First-principles data

(111)-oriented L12 TiCo$_3$ surface, film thickness 6.1 Å | PBE | magnetic moment 0.73 μB per atom
ordered MoS$_{1.5}$Se$_{0.5}$ [No. 44] | r2SCAN+rVV10 | computed widest gap near the Fermi level 0.837 eV | computed gap between filled and empty levels 0.837 eV; vs measured: MoS1.5Se0.5 (alloy, P63/mmc): optical gap 1.79 eV (1 layer, photoluminescence)
C15 ZrCo$_2$ [No. 227], W$_{\mathrm{Co}}$ defect, site fraction 1/16 | PBEsol | density of states within about 0.4 eV of the Fermi level 1.224 states/eV per atom
TiSiC2 [P63mc], neutral C vacancy (next to 3 Si and 1 Ti), 32-atom cell | PBEsol | mean outward shift of the defect site's first shell of neighbours -0.051 Å | largest shift of a host atom 0.306 Å